compound	space group	case	method	remark	result	experiment
Al3Ni2U	P6/mmm, No. 191	-	MACE-MPA-0 (machine-learned potential)	not the ground state	volume 16 Å³/atom	-
ZrNb2Al4	I4/mmm	-	DFT (PBEsol)	-	density of states within about 0.2 eV of the Fermi level 0.320 states/eV per atom	-
GaFeZr2C	P4/mmm, No. 123	-	DFT (r2SCAN)	not the ground state	volume 16 Å³/atom	-
CoPtPdTe6	P312, No. 149	-	hybrid DFT (HSE06)	-	calculated band gap 0.0 eV	-
Cu2PtNiAl4	Fmm2	-	r2SCAN+rVV10	-	density of states within about 0.4 eV of the Fermi level 0.230 states/eV per atom; energy relative to the P4/mmm order -11.89 meV/atom	-
Pd6Se	R-3m	-	PET-OMat-S (machine-learned potential)	without LO-TO splitting	highest zone-center phonon frequency 212 cm-1	-
magnesium metasilicate	P21/c, No. 14	+2% isotropic strain within the (100) plane	hybrid DFT (HSE06)	doubtful: the cell isn't fully relaxed	calculated smallest direct gap 6.642 eV; energy relative to the unstrained cell 3.930 meV/atom; mean in-plane stress, positive in tension 2.908 GPa	unstrained MgSiO3 (enstatite, Pbca): band gap 8.8 eV (300 K, normal-incidence specular reflectance)
CoFe	Pnma	-	DFT (PBEsol)	-	volume 11 Å³/atom	CoFe (Pm-3m): volume 11.66 Å³/atom (diffraction)
ordered Mg0.25Zn0.75S0.75Te0.25	P3m1, No. 156	+2.25% [0001]/[1-100] shear strain	DFT (LDA)	-	mean electron effective mass 0.15 m_e	-
RhIrMo6	Pm-3, No. 200	-	r2SCAN+SOC	-	density of states within about 0.2 eV of the Fermi level 1.164 states/eV per atom	-
GaZn3Y3La	R-3m, No. 166	R-3m-type order, 50% pairs of dissimilar atoms	r2SCAN+rVV10+SOC	doubtful: it includes the strain energy of another functional's geometry	energy relative to the R3m order with 50% unlike pairs -7.118 meV/atom	-
CuAuPt4Co2	P4mm, No. 99	+3% isotropic strain within the (110) plane	hybrid DFT (HSE06)	-	density of states within about 0.2 eV of the Fermi level 0.376 states/eV per atom; spin polarisation near the Fermi level -29.98 %; largest spin moment on one atom 2.441 μB	-